Q: What does MS-PBEl give for Cs2O4U (Cmmm) (remark: doubtful)?
A: The electron effective mass is 6.90 m₀.

Task: estimate the v2-sregTM result for LiMnIrO6 (P-31m).
Answer: magnetic moment per atom 0.2 μB/atom

Task: estimate the PBEsol+D3 result for ordered Mg0.5Zn0.5Se (P3m1).
Answer: bulk modulus K 63 GPa

Task: estimate the optB88-vdW result for C2N2O6S2 (C2/c) (remark: doubtful).
Answer: electron effective mass 4.14 m₀

Task: estimate the r2SCAN meta-GGA result for NaEuAg2Cu2Ge4 (C222).
Answer: minimum optical phonon frequency ω_min at the Γ point (imaginary modes negative) 48.43 1/cm

Q: What does r²SCAN0 give for InLaSbSe4Tl (P2/m)?
A: The calculated Eg is 1.2 eV.

Q: What does WC give for MnS4SiTl2 (I-42m)?
A: The largest local spin magnetic moment μ_spin is 4.135 Bohr magnetons.

Task: estimate the optB88-vdW result for Mo2V7 (C2/m).
Answer: DOS within ~0.2 eV of EF 1.397 states/eV per atom

Task: estimate the PET-MAD-S 1.6+D3(BJ) (machine-learned potential) result for C30H32N2O2 (P-1) (P = 1 GPa) (remark: without LO-TO splitting).
Answer: highest optical phonon frequency at Γ 3187 1/cm

Task: estimate the rev-vdW-DF2 result for Pd2GeS6 (C2/m).
Answer: cell volume per atom 19 Å3/atom

Task: estimate the HSE06+D3 result for C14H14N4O6 (P-1) (P = 2 GPa).
Answer: cell volume per atom 8 Å3/atom
In the lab, C14H14N4O6 (P-1) at ambient pressure shows a volume of 9.12 Å³/atom (100 K, diffraction).

Q: What does r2SCAN meta-GGA give for AgMg6Ni2 (P-3m1) (lattice parameters set to Mg6Ir2Ag values)?
A: The calculated Eg is 0.0 eV.